Simulation summary

## ordered SrTe₀.₇₅S₀.₂₅ (space group Pm3̄m)
PBE+D3(BJ) results
remark: doubtful: it includes the strain energy of another functional's geometry
mixing enthalpy with respect to Fm3̄m SrS and Fm3̄m SrTe: 61.61 meV per atom

## CuAu-ordered GaAlN2 (space group P-4m2)
DFT (PBEsol) results
elastic Debye temperature θD: 723.2 K

## wurtzite HgS
DFT (PBEsol) results
incompressibility: 60 GPa
lab value: HgS (phase not stated): bulk modulus = 68.6 GPa

## InGaNAs (space group R3m)
DFT-LDA results
remark: doubtful: it includes the strain energy of another functional's geometry
E_form: 0.11 eV per atom

## TiAg₃ (space group P4/mmm)
EAM (force field) results
G_VRH: 29.88 GPa
E_VRH: 81.74 GPa
elastic stiffness constant C11: 166.2 GPa
elastic stiffness constant C12: 60.43 GPa
elastic stiffness constant C13: 89.89 GPa
elastic stiffness constant C33: 117.5 GPa

## D022 VAl3 (space group I4/mmm), -2.4% uniaxial strain along [110]
DFT (PBE) results
lowest optical-branch frequency at the BZ center (negative for an imaginary mode): 217.4 1/cm

## anatase TiO2 (space group I41/amd), at 1.5 GPa
PET-OMAD-S (machine-learned potential) results
lowest optical-branch frequency at the BZ center (negative for an imaginary mode): 129.6 1/cm
orientation-averaged phonon thermal conductivity at room temperature: 9.098 W m-1 K-1
basal-plane (⊥ c) lattice thermal conductivity at room temperature: 10.87 W m-1 K-1
lattice thermal conductivity parallel to c (300 K): 5.564 W m-1 K-1
mean phonon thermal conductivity κph at room temperature, excluding phonon-isotope scattering: 9.125 W m-1 K-1
lab value: TiO2 (I41/amd): thermal conductivity = 13.9 W/(m K) (film, 345 nm, in the basal plane, 295 K, beam-offset time-domain thermoreflectance), thermal conductivity = 4.3 W/(m K) (film, 345 nm, along c, 295 K, time-domain thermoreflectance); TiO2 (anatase, I41/amd): thermal conductivity = 5.7 W/(m K) (300 nm polycrystalline sputtered film, through-thickness, electrical conductivity below 3 S/m, pulsed light heating thermoreflectance)

## TaHfCN (space group P4/mmm)
DFT (r2SCAN) results
volume: 11.4 A^3/atom

## LiNCO (space group R3m)
DFT (PBEsol) results
me*: 0.69 m_0

## B2 RhY (space group Pm3̄m)
DFT (PBEsol) results
crystal density: 8.229 g/cm3
mean nearest-neighbour distance: 2.929 Å
lattice parameter a: 3.383 Å
⟨d⟩ from the Y site to its 8 NNs: 2.929 Å
lab value: a = 3.41 Å (CsCl type, 298 K)

## zinc-blende BeS (space group F-43m), +0.5% uniaxial strain along [110]
DFT (PBEsol) results
crystal density: 2.404 g/cm3
mean nearest-neighbour distance: 2.094 Å
distance from beryllium to the closest atom in its first coordination shell: 2.094 Å
maximum distance from Be to its first-shell neighbors: 2.098 Å
mean transverse strain ε_trans: -0.105 %
lab value: unstrained BeS (ZnS type, F-43m): density = 2.36 g/cm³

## SrCu₂Sb₂ (space group P3̄m1)
DFT (PBEsol) results
crystal density: 6.384 g/cm3
mean nearest-neighbour distance: 2.710 Å
lattice parameter a: 4.418 Å
c-axis lattice parameter: 7.052 Å
⟨d⟩ from the Cu site to its 4 NNs: 2.575 Å

## A15 V3Ir (space group Pm-3n)
PET-OMAD-S (machine-learned potential) results
remark: without LO-TO splitting
highest optical phonon frequency at Γ: 314 1/cm

## purple plague (AuAl₂) (space group Fm3̄m)
DFT-LDA results
volume: 17.7 A^3/atom
lab value: volume = 18.00 Å³/atom (diffraction)

## cubic TaC, pressure: 5 GPa
DFT (PBEsol) results
electron-phonon coupling parameter: 0.727
electronic MFP λe (T = 300 K): 5.093 nm
lab value: TaC (Fm-3m) at ambient pressure: electron–phonon coupling constant = 0.62

## BaB₆ (space group Pm3̄m)
DFT (PBEsol) results
G_VRH: 134.7 GPa
E_VRH: 312.1 GPa
elastic stiffness constant C11: 400.7 GPa
elastic stiffness constant C12: 27.92 GPa
elastic stiffness constant C44: 108.2 GPa
Poisson's ratio from the Hill-averaged bulk and shear moduli: 0.158
lab value: Young's modulus = 385 GPa (298 K)